r2SCAN meta-GGA gives CaSi2O5 (P-1, #2) an energy separation between the two highest valence bands of 0.15 eV.
r2SCAN+U predicts that YUF6 (Fm-3m) has a 2p orbital population per F atom (occupied states) of 5.5 and an occupied F 2p band center relative to the valence band maximum of -6.79 eV.
r2SCAN meta-GGA predicts that LaMg2InSn (Cmcm, #63) has an average Bader charge of La of 1.26 e, an average Bader charge of Mg of 1.14 e, an average Bader charge of In of -1.26 e and an average Bader charge of Sn of -2.27 e.
r2SCAN meta-GGA predicts that SrRh6As4 (P-6m2) has a real part of the dielectric constant at a wavelength of 633 nm of 6.4 and an imaginary part of the dielectric constant at a wavelength of 633 nm of 21.
r2SCAN+U predicts that TiV3Sb2(PO4)6 (P1) has a computed band gap of 0.48 eV.
r2SCAN+U+rVV10 gives K2AgMoBr6 (R-3m, #166) a formation energy relative to the convex hull of 30 meV/atom and a theoretical density of 4.06 g cm⁻³.
r2SCAN+U gives MgInNpBr6 (P-31c, #163) a saturation magnetization of 0.14 T.
r2SCAN+rVV10 gives Y3Bi2Sb (P-3m1, #164) an average volume of yttrium atoms by Bader partitioning of 17.2 Å^3, an average volume of bismuth atoms by Bader partitioning of 44.4 Å^3 and an average volume of antimony atoms by Bader partitioning of 43.1 Å^3.
r2SCAN meta-GGA gives Sr2PtCmO6 (P21/c) a heat of formation with spin-orbit effects included of -2.426 eV per atom and a DOS at the Fermi level (SOC included) of 0.72 per eV per atom.
r2SCAN meta-GGA predicts that Cu2MgCr4S8 (R-3m, #166) has a VB effective density of states at 300 K of 1.5e+20 per cm³, a valence-band separation Ev1 − Ev2 within the VBM spin channel of 0.00 eV and an energy separation between the spin-up and spin-down valence-band maxima of 0.07 eV.
r2SCAN+U+rVV10 shifted to the HSE06 gap gives NaMnNpBr6 (P-31c) a threshold energy for direct absorption of 1 per micrometer of 4.61 eV, a computed E_onset − Eg of 0.81 eV, a threshold energy for direct absorption of 10 per micrometer of 4.80 eV, a direct optical absorption coefficient α at λ = 589 nm of 0.00 per μm and a maximum theoretical PV efficiency for a 0.5-micrometer-thick absorber (direct absorption only) of 0.0 %.
r2SCAN meta-GGA predicts that Co4In (I4/m) has a bulk resistivity times mean free path along the axis where the product is largest of 10.2 ×10⁻¹⁶ Ω m² and a transport spin polarization of 79 %.
r2SCAN meta-GGA gives hexagonal chlorapatite Ca5(PO4)3Cl a volume of 13.0 Å^3/atom. Measurements on it find a volume of 12.80 Å³/atom (diffraction).
r2SCAN+rVV10 gives Ba6As2P (P21/c, #14) a 3p orbital population per P atom (occupied states) of 5.0 and an occupied P 3p band centre relative to EF of -1.98 eV.
r2SCAN+U gives RbCeSn2Cl8 (C2/m, #12) a 4p orbital population per Rb atom (occupied states) of 6.0, an occupied Rb 4p band center relative to the valence band maximum of -9.97 eV, a 5d orbital population per Ce atom (occupied states) of 1.5, a 4f orbital population per Ce atom (occupied states) of 1.2, an occupied Ce 4f band center relative to the valence band maximum of -0.14 eV and a 5s orbital population per Sn atom (occupied states) of 1.9.
r2SCAN meta-GGA predicts that ScMgPd2 (Fm-3m, #225) has a plasma frequency of 6.72 eV, an RMS Fermi velocity of 7.13 ×10⁵ m/s and a bulk resistivity × electron mean free path of 8.16 ×10⁻¹⁶ Ω m².